YZn₅ (space group P6/mmm) was studied in r2SCAN, where its density of states within about 0.2 eV of the Fermi level equals 0.279 states/eV per atom.

Within PBEsol, Pb₂ZrSnO₆ (space group Amm2) (under biaxial strain of -1% in the (001) plane) is found to have a lattice constant a of 4.086 Å, a lattice constant b of 8.128 Å, a lattice constant c of 8.388 Å, a density of 8.588 g/cm³, a mean distance to the nearest neighbour of 2.124 Å and a shortest distance from Sn to its first shell of neighbours of 2.011 Å.

Within PBEsol, TiWZrC₂ (space group R3m) is found to have a density of states within about 0.2 eV of the Fermi level of 0.317 states/eV per atom.

ZnGeN₂ (space group R3m) ([112̄0], [11̄00] shear strain component = +2.25%) was studied in PBE (remark: without LO-TO splitting), where its top optical phonon equals 742 cm⁻¹. Measurements on unstrained ZnGeN2 (Pna21) find a highest zone-centre phonon of 785.9 cm⁻¹ (single crystal, polarized micro-Raman).

Within PET-MAD-S 1.6 (machine-learned potential), In₅B₃N₈ (space group Cmm2) is found to have a volume of 11.3 Å³ per atom.

Ga₃ScO₆ (space group R3) was studied in PBEsol, where its theoretical smallest direct gap equals 3.448 eV.

Within PBE, rock-salt VN (space group Fm-3m) is found to have a lattice constant a of 4.117 Å, a density of 6.184 g/cm³ and a mean distance to the nearest neighbour of 2.058 Å. When it is measured, a = 4.113 Å (rock salt) and the density is 6.102 g/cm³ (B1 rock-salt, calculated from X-ray lattice constant).

Within optB88-vdW, Cu2O (space group Pn-3m) (+2.4% biaxial strain in the (111) plane, other dimensions held) (remark: without LO-TO splitting) is found to have a top optical phonon of 570 cm⁻¹. Measurements on unstrained Cu2O (Pn-3m) find a highest zone-centre phonon of 79 meV, or 637 cm⁻¹ (Γ4- (Γ15-) mode).

Within PET-OMAD-S (machine-learned potential), Pb₂Si₄C₃Ge₃ (space group P3m1) is found to have a volume of 18.2 Å³ per atom.

Zr₄C₃N (space group R3̄m) (under biaxial strain of -1.5% in the (0001) plane) was studied in vdW-DF2, where its volume equals 13.4 Å³ per atom.

Within CHGNet 0.3.0 (machine-learned potential), Ca₂FeNbO₆ (space group P4/mmm) is found to have a volume of 12.7 Å³ per atom.

Within PET-OMAD-S (machine-learned potential), VHf7Si8 (space group Pmmm) (remark: without LO-TO splitting) is found to have a top optical phonon of 354 cm⁻¹.

LiNa2CuSe2 (space group P-6m2) (-1% biaxial strain in the (0001) plane) was studied in PBEsol0, where its theoretical smallest direct gap equals 2.158 eV.

Within PET-OMat-S (machine-learned potential), V₂TaTiC₄ (space group C2/m) is found to have a bulk modulus of 278 GPa.

Within rVV10, MoO3-II (space group P21/m) is found to have a volume of 12.9 Å³ per atom. Experimentally, MoO3 (Pnma) has a volume of 12.69 Å³/atom (diffraction).

Ta₃VO₁₀ (space group Pm) (uniaxial strain ε = -1% along [100]) was studied in PET-OMat-S (machine-learned potential), where its volume equals 13.7 Å³ per atom.

TiMo (space group R3̄m) (3 GPa) was studied in AM05, where its volume equals 15.4 Å³ per atom.

Within SevenNet-l3i5 (machine-learned potential), MnFePtNi (space group Pmmm) is found to have a lowest optical phonon at the zone centre (negative if imaginary) of 69.65 cm⁻¹.

Within LDA, KLaSn₂O₆ (space group P4/mmm) is found to have a volume of 13.1 Å³ per atom.

Within PBEsol, HfNb₂VO₈ (space group Cmmm) (uniaxially strained by +1.6% along [001], zero transverse strain) is found to have a mean distance to the nearest neighbour of 2.016 Å, a shortest distance from O to its first shell of neighbours of 1.992 Å and a longest distance from O to its first shell of neighbours of 2.080 Å.

Within GFN1-xTB (tight binding), W₂MoS₃Se₃ (space group Cm) (ε_biax = +1.5% in the (001) plane, all other strains zero) is found to have an energy relative to the unstrained cell of 5.099 meV/atom and a mean in-plane stress, positive in tension of 2.933 GPa.

SrAg4PbO4 (space group C2) was studied in r2SCAN, where its theoretical band gap equals 2.12 eV.

LaTaO₄ (space group P2₁/c) was studied in MS2, where its hole mass (harmonic mean over directions) equals 2.111 m_e.

Sn₂Pb₅Si (space group P3m1) was studied in LDA, where its density of states within about 0.2 eV of the Fermi level equals 0.242 states/eV per atom.

BaGa₂ (space group P4/nmm) was studied in PET-OMAD-S (machine-learned potential), where its volume equals 26.8 Å³ per atom.

Within PBEsol, a two-dimensional (2D) nanosheet of LiBr (+3.2% in-plane biaxial strain) is found to have an ionization potential of 7.17 eV.

Bi2RuFeO6 (space group R3) was studied in MACE-MPA-0 (machine-learned potential), where its elastic constant C44 equals 45.67 GPa, its Poisson's ratio (Hill average) equals 0.329, its longitudinal speed of sound in a polycrystal equals 4.280 km/s, its transverse speed of sound in a polycrystal equals 2.161 km/s and its elastic Debye temperature equals 306.8 K.

Within RPBE+SOC, a two-dimensional (2D) nanosheet of SnTiSe₄ (with the lattice vectors of SnGeSe₄) is found to have a work function of 5.56 eV.

Within PBEsol, ThPd₂Ge₂ (space group I4/mmm) is found to have a volume of 18.5 Å³ per atom.

Within PBE+U, HgFe₂As₄O₁₄ (space group P1̄) is found to have an energy of formation of -1.58 eV per atom.

Within optB88-vdW, Ag2AuSn (space group F-43m) is found to have a density of states within about 0.2 eV of the Fermi level of 0.228 states/eV per atom and a mean Fermi velocity of 10.44 10⁵ m/s.

InSb₃Te₆ (space group Cm) ([001], [010] shear strain component = +1.8%) was studied in r2SCAN+D3(BJ), where its energy relative to the unstrained cell equals 0.682 meV/atom and its shear stress equals 0.375 GPa.